First-principles data

HSE06 hybrid DFT gives InS in Pnnm (+1.12% shear strain between [010] and [100]) a calculated smallest direct gap of 2.467 eV and a median energy of the optical transitions of 5.058 eV. Experiment gives unstrained InS (orthorhombic, Pnnm) a smallest direct gap of 2.58 eV (single crystal, 10 K, optical absorption).
evGW0@r²SCAN predicts that tetragonal ZnTl₂F₄ in I4/mmm has a calculated smallest direct gap of 6.285 eV.
HSE06 hybrid DFT predicts that tetragonal SnAlAgSe₄ in I4̄ has a calculated smallest direct gap of 2.180 eV.
HSE06+D3 gives ZrSe2O6 in P-3m1 (+3% biaxial strain in the (0001) plane) (remark: doubtful: it relaxed to a cell whose proportions differ from the given one's by over 8%) a calculated smallest direct gap of 5.424 eV, a hole mass (harmonic mean over directions) of 1.682 m_e, an energy relative to the unstrained cell of 15.94 meV/atom and a mean in-plane stress, positive in tension of 5.116 GPa.
HSE06 hybrid DFT gives monoclinic Ba₂N₆BrCl in Pm a calculated smallest direct gap of 5.578 eV.
r²SCANh gives orthorhombic C₆H₁₀N₂O₄ in Ibam (under 3 GPa) a calculated smallest direct gap of 2.259 eV.
DFT-LDA gives trigonal YGaIn₄N₆ in P3 a calculated smallest direct gap of 0.720 eV.
r2SCAN meta-GGA gives monoclinic Sc₃LaAs₄Se₄ in Pm (+1.5% biaxial strain parallel to (010)) a calculated smallest direct gap of 0.746 eV.
PBEsol+SOC gives UCu2P2O10 in C2/m a calculated smallest direct gap of 0.707 eV.
HSE06 hybrid DFT predicts that rhombohedral NaBrF₂ in R3̄m has a calculated smallest direct gap of 3.142 eV.
PBEsol+D3(BJ) gives rhombohedral Ag₃Na₂RbP₂ in R3̄m a calculated smallest direct gap of 0.361 eV.
SCAN0 gives tetragonal MgCaRb₂Sb₂ in P4̄m2 (ε_[001] = +1%, uniaxial) a calculated smallest direct gap of 2.676 eV, an energy relative to the unstrained cell of 0.230 meV/atom and a uniaxial stress, positive in tension of 0.244 GPa.
HSE06 hybrid DFT gives orthorhombic CdMg₂Se₂Te in Cmc2₁ a calculated smallest direct gap of 2.769 eV and a hole mass (harmonic mean over directions) of 0.513 m_e.
HSE06 hybrid DFT predicts that CsSnSb in P63mc has a calculated smallest direct gap of 0.576 eV.
WC predicts that tetragonal CuBaSeF in P4/nmm has a calculated smallest direct gap of 1.391 eV. In experiments on it, the band gap is 3.0 eV (P4/nmm, 298 K, bulk, undoped).
HLE16 predicts that hexagonal ordered Ge₀.₇₅Si₀.₂₅C in P6̄m2 (+2% strain along the [112̄0] axis, no transverse cell relaxation) has a calculated smallest direct gap of 2.070 eV.
HSE12 predicts that CaInNO in Pca21 has a calculated smallest direct gap of 2.374 eV.
r²SCAN+D3(BJ)-ATM predicts that C20H8S2 in P21/c (at 3 GPa) has a calculated smallest direct gap of 2.032 eV.
HSE06 hybrid DFT predicts that trigonal CdGaCsCl₆ in P312 has a calculated smallest direct gap of 5.043 eV.
DFT (PBEsol) predicts that trigonal ordered Mg₀.₅Zn₀.₅O in P3m1 (ε_[112̄0] = +1.5%, uniaxial) has a calculated smallest direct gap of 1.660 eV. In the lab, Mg0.5Zn0.5O (alloy, P63mc) shows a band gap of 4.5 eV (film).
HSE06+D3(BJ) gives C3H3BrN2S3 in P21/m (-0.5% biaxial strain in the (001) plane) a calculated smallest direct gap of 2.336 eV.
HSE06 hybrid DFT predicts that LiH3NBr in P21 has a calculated smallest direct gap of 5.732 eV.
HSE06 hybrid DFT gives hexagonal WO₃ in P6₃22 (same cell size and shape as TeO₃) a calculated smallest direct gap of 2.941 eV and a median energy of the optical transitions of 5.649 eV. Experiment gives unstrained WO3 (P21/c) a smallest direct gap of 3.5 eV (direct optical gap, photoelectrochemical).
r²SCAN+D3(BJ) predicts that monoclinic CCl₃F₃Si in C2/m (under 2 GPa) has a calculated smallest direct gap of 6.692 eV.